Formula	Space group	Case	Theory	Calculated lowest direct band-gap energy E$_{dir}$ [eV]	lab value
ZrSiO$_{4}$	F$\bar{4}$3m	(110) surface plane, 8.8 Å film	PBE	0.921	-
CdTeMoO$_{6}$	P$\bar{4}$2$_{1}$m	-	PBEsol	2.993	band gap 3.59 eV (tetragonal)
Li$_{2}$HfF$_{6}$	P$\bar{3}$1m	(10$\bar{1}$0) surface plane, 4.3 Å film	PBE	7.694	-
BaSrO$_{2}$	P4/mmm	(110) surface plane, 10.9 Å film	PBE+rVV10L	1.819	-
2H-SnS2	P-3m1	sheet, 3 layers	HSE06	2.576	bulk SnS2 (P-3m1): smallest direct gap 2.88 eV (optical measurement)
InGaO$_{3}$	R$\bar{3}$	(0001) surface plane, 19.1 Å film	PBE0@PBE	3.734	bulk InGaO3 (β-Ga2O3 type, C2/m): band gap 3.3 eV (approximate)
InP	-	(110) film, about 8 Å thick, with Sb for the outermost P	HSE06	1.296	-
Cd$_{2}$PI	R3m	(11$\bar{2}$0) surface plane, 4.3 Å film	HSE06@PBE	3.235	-